Calculated properties

Formula	Symmetry	System	Functional	Result	measured
tetragonal HfSiTe	P4/nmm	uniaxial [110] strain of +3%	PBE+D3(BJ)	volume 20.7 Å³ per atom	unstrained HfSiTe (P4/nmm): volume 21.84 Å³/atom (diffraction)
orthorhombic Sb2Se3	Pnma	uniaxial [010] strain of +1.5%	HSE06@PBE	calculated band gap 1.17 eV	unstrained Sb2Se3 (orthorhombic, Pnma): band gap 1.2 eV (0 K, approximate)